cesium calcium bromide (CsCaBr₃) [Cmcm, no. 63] / HSE06 hybrid DFT / lattice parameter a 4.378 Å / b-axis length 15.21 Å / unit cell dimension c 11.14 Å / mass per unit volume 3.697 g/cc / average distance from each atom to its closest neighbor 3.065 Å / min. internuclear distance 2.899 Å; vs measured: CsCaBr3 (Pm-3m): density 3.72 g/cm³ (Eu2+-doped)
Al1 Pd4 Zn1 Zr2 [P3̄m1, no. 164], Co-on-Pd substitution (next to 4 Pd, 3 Zn and 4 Zr), 1 in 16 / AM05 / density of electronic states g(E) within roughly 0.4 eV on either side of the Fermi level 0.586 states/eV per atom
(100) Cu1 Hf1 Pd1 Si2 surface [I4̄m2, no. 119], 7.5 Å film / DFT (PBEsol) / density of electronic states g(E) within roughly 0.2 eV on either side of the Fermi level 0.378 states/eV per atom
tritin tetroxide (Sn₃O₄) [P2₁/c, no. 14], Tl-on-Sn substitution (3-fold site), 1 in 12 / rVV10 / substitutional energy 2.09 eV
rock-salt ScS [Fm-3m] / r2SCAN meta-GGA / lattice parameter a 5.208 Å; vs measured: a = 5.192 Å (NaCl type)
C6 Nb5 Ti1 [C2/m, no. 12] / r2SCAN+SOC / density of electronic states g(E) within roughly 0.4 eV on either side of the Fermi level 0.322 states/eV per atom
Ag1 Ca2 Pd3 Sb4 [C222, no. 21], Zn-on-Pd substitution (5-fold site), 1 in 9 / r2SCAN meta-GGA / substitutional energy 0.94 eV
Mo1 Nb1 S8 W2 [Pmm2, no. 25] / GFN1-xTB (tight binding) / density of electronic states g(E) within roughly 0.4 eV on either side of the Fermi level 0.391 states/eV per atom
Co5 Ni1 Si6 Zr1 [Cmm2, no. 35] / MACE-MPA-0 (machine-learned potential) / maximum zone-centre vibrational frequency of the computational cell 422.3 cm-1 / excess enthalpy over a mechanical mixture of P6/mmm ZrCo₆Si₆ and P6/mmm ZrNi₆Si₆ -3.494 meV atom⁻¹
tricopper silicide (Cu₃Si) [P6₃/mmc, no. 194], (0001) slab, 10.2 Å film / HSE06 hybrid DFT (remark: doubtful: it includes the strain energy of another functional's geometry) / specific surface energy 1.13 J/m2
N1 O1 Y2 [R3̄m, no. 166], Cl-on-N substitution, 1 in 7 / DFT (PBEsol) / density of electronic states g(E) within roughly 0.4 eV on either side of the Fermi level 0.256 states/eV per atom
AuCu4Zn4 [I4/mmm], Hg substituting for Zn, 1 in 12 / r2SCAN meta-GGA / lattice parameter a 7.931 Å / unit cell dimension c 3.840 Å / mean dopant–neighbour distance over the 12 closest atoms 2.735 Å / ΔV_atom/V_atom 2.275 %
SrAgBi [F-43m] / r2SCAN meta-GGA / cell volume per atom 30.6 Å³ per atom; vs measured: SrAgBi (P63/mmc): volume 29.10 Å³/atom (diffraction)
Co1 Ir1 Mg1 Zr1 [F4̄3m, no. 216], Ni-on-Co substitution, 1 in 8 / DFT (PBEsol) (remark: doubtful: the cells may be in different spin or electronic states, so their differences needn't come from the stated change) / substitutional energy -0.25 eV
ZrIrSi [Pnma], (100) surface, 13.0 Å film / HSE06 hybrid DFT / density of electronic states g(E) within roughly 0.2 eV on either side of the Fermi level 0.485 states/eV per atom
Cs2 Pb1 Sn2 Te4 [C2/m, no. 12], neutral Pb interstitial, 27-atom cell, from the pure elements / DFT (PBEsol) / defect formation enthalpy ΔHf 1.23 eV